[HSE06] gadolinium scandium oxide (GdScO3) (space group P21/m, monoclinic): largest spin moment on one atom = 6.926 μB
[r²SCAN] (110)-oriented BaRu2O8 surface (space group C2/m, monoclinic), 9.4 Å thick layer: largest spin moment on one atom = 0.497 μB
[HSE06] (10-10)-oriented KFeMo2O8 surface (space group P-3m1, trigonal), 4.9 Å thick layer (remark: doubtful: the cell's symmetry or starting geometry may have kept it from a lower structure): largest spin moment on one atom = 2.843 μB
[HSE06] defect antifluorite Li6CoO4, substitutional Mn on the Li site (Mn_Li) (site 2 of 2), dopant: Mn, 8.33% (remark: doubtful): largest spin moment on one atom = 3.958 μB
[r²SCAN] CuZnP2O7 (space group C2, monoclinic): largest spin moment on one atom = 0.740 μB
[PBEsol] YIrZn4 (space group F-43m, cubic), neutral missing Ir atom (V_Ir), supercell of 24 atoms: largest spin moment on one atom = 0.052 μB
[LDA+U] NpSeO5, two-dimensional crystal: largest spin moment on one atom = 1.109 μB
[HSE06] CrGaSe3 (space group P21/m), sheet, 1 layer: largest spin moment on one atom = 3.143 μB
[HSE06] Ag2Te3Mo3O16 (space group C2, monoclinic), neutral missing O atom (V_O) (site 3 of 8), supercell of 24 atoms (remark: doubtful: differences from other cells or methods may come from unequal k-meshes, smearings or other settings): largest spin moment on one atom = 0.530 μB
[LDA] Cs2MnSe2 (space group Ibam, orthorhombic) (remark: not the ground state): largest spin moment on one atom = 4.653 μB
[r2SCAN+rVV10] triclinic CuWO4 (space group P-1) (remark: not the ground state): largest spin moment on one atom = 0.706 μB [measured: ordered moment = 0.67 μB (triclinic cuproscheelite, for Cu)]
[WC] K3SiF7 (space group P4/mbm), neutral F vacancy (3-fold site), 44-atom cell (remark: doubtful: differences from other cells or methods may come from unequal k-meshes, smearings or other settings): largest spin moment on one atom = 0.541 μB
[r2SCAN+rVV10] (110)-oriented TiVCoAl surface (space group F-43m, cubic), 8.4 Å thick layer (remark: doubtful): largest spin moment on one atom = 2.329 μB
[r2SCAN+rVV10] iron(II) diphosphate (Fe2P2O7) (space group C2/m, monoclinic): largest spin moment on one atom = 3.583 μB
[r²SCAN] cerous bromide (CeBr3) (space group P63/m, hexagonal) (remark: doubtful: the cell isn't fully relaxed): largest spin moment on one atom = 1.007 μB
[BLYP] (10-10)-oriented CdCo2F6 surface (space group P-31m, trigonal), 13.4 Å thick layer: largest spin moment on one atom = 2.662 μB
[r²SCAN] (001)-oriented rock-salt neodymium monophosphide surface, 8.7 Å thick layer: largest spin moment on one atom = 3.055 μB
[PBEsol+SOC] Zr2TiVS8 (space group P-3m1, trigonal): largest spin moment on one atom = 1.115 μB, largest orbital moment on one atom, in size = 0.010 μB
[HISS] (100)-oriented EuCuGa3 surface (space group I4mm, tetragonal), 8.4 Å thick layer (remark: not the ground state): largest spin moment on one atom = 7.012 μB
[HSE06] lacunar spinel V4GaSe8 (space group F-43m, cubic): largest spin moment on one atom = 1.511 μB
[PBEsol] FeSb2O6, thin film exposing the (100) face, t ≈ 9 Å, outermost O atoms replaced with S: largest spin moment on one atom = 3.667 μB
[HSE06+D3(BJ)] 1T-vanadium(IV) selenide (space group P-3m1, trigonal), substitutional Cd on the vanadium site (Cd_V), 1 of 9 replaced: largest spin moment on one atom = 2.006 μB
[PBEsol] Ag2PbMnCl6 (space group R-3, rhombohedral): largest spin moment on one atom = 4.417 μB
[PBEsol+U] CmCl3 (space group P63/m), (0001) surface, 8.2 Å film: largest spin moment on one atom = 6.776 μB
[PBEsol] NiSnO3 (space group R-3), (10-11) surface, 8.6 Å film: largest spin moment on one atom = 1.476 μB
[TASK] Mn2NiPtS4O16 (space group C2/m, monoclinic): largest spin moment on one atom = 4.702 μB
[r2SCAN+D3(BJ)-ATM] BaVSn2F8 (space group P-1, triclinic): largest spin moment on one atom = 2.401 μB
[HISS] Pb2RuBiO6, thin film exposing the (001) face, ~8 Å thick, indexed on the ordered crystal's axes, outermost Pb replaced by Sr: largest spin moment on one atom = 1.765 μB
[SOGGA11] CuGeF6 (space group P-1, triclinic): largest spin moment on one atom = 0.764 μB
[HSE06] MnPd2O6 (space group P-31m): largest spin moment on one atom = 2.681 μB
[r2SCAN+rVV10] LiSrCuF6 (space group P312, trigonal): largest spin moment on one atom = 1.239 μB
[HSE06] (101)-oriented RuNi8 surface (space group I4/mmm, tetragonal), 12.7 Å thick layer: largest spin moment on one atom = 1.821 μB